When rock-salt NbC (space group Fm-3m) is calculated with MACE-MPA-0 (machine-learned potential), the bulk elastic modulus is 335 GPa. As measured, NbC (Fm-3m) has a bulk modulus of 320 GPa (298 K, isothermal).
When AuPbBi (space group P3m1) (on the lattice of AuSnBi) is calculated with OFR2, the density of states N(E) averaged over approximately E_F ± 0.2 eV is 0.471 states/eV per atom and the mean Fermi speed is 10.95 10⁵ m/s.
We ran PBEsol on orthorhombic Al1 Ga1 K4 Li2 P4 (space group No. 23) (-1.5% isotropic strain within the (001) plane) (remark: doubtful) and found that its direction-averaged hole mass m_h (harmonic mean) is 1.000 m₀.
When alpha-silver gallium oxide is calculated with WC (remark: doubtful), the direction-averaged hole mass m_h (harmonic mean) is 0.687 m₀.
When C22F14 (space group C2/m) (at 2 GPa) is calculated with HSE06+D3, the d_max from C to its first coordination shell is 1.402 Å.
We ran vdW-DF3-opt1 on tetragonal Ca2 F2 Li2 S1 Te1 (space group No. 99) and found that its ΔH_f is -2.49 eV/atom.
When hexagonal Au1 Co1 S2 (space group No. 194) is calculated with LDA (remark: doubtful: the gap is so narrow that the bands may be crossed or inverted), the calculated minimum vertical band gap is 0.594 eV.
We ran r2SCAN+rVV10 on rhombohedral Hg1 S7 Zn6 (space group No. 160) (remark: doubtful: it includes the strain energy of another functional's geometry) and found that its ΔH_f is -0.88 eV/atom.
When orthorhombic Fe1 Mn1 Pd1 Pt1 (space group No. 44) is calculated with MACE-MPA-0 (machine-learned potential), the ΔH_f is -0.19 eV/atom.
We ran HSE12 on monoclinic Al4 Ba1 Ca1 O8 (space group No. 6) (-1.5% isotropic strain within the (100) plane) and found that its E_onset (α = 10 μm⁻¹) is 7.548 eV, its reflectance R at λ = 589 nm is 7.111 %, its 589 nm refractive index is 1.727, its extinction coefficient at 589 nm is 0.000, its 193 nm refractive index is 1.928 and its extinction coefficient at 193 nm is 0.000.
We ran PBEsol on trigonal Cl6 K2 Pu1 (space group No. 164) and found that its volume is 28.5 Å³ per atom. When Cl6 K2 Pu1 (C2/m) is measured, the volume is 31.14 Å³/atom (diffraction).
When monoclinic Ag1 Ba1 Sc1 Se3 (space group No. 11) (+1.6% biaxial strain in (001), no Poisson relaxation) is calculated with HSE06, the calculated minimum vertical band gap is 1.663 eV.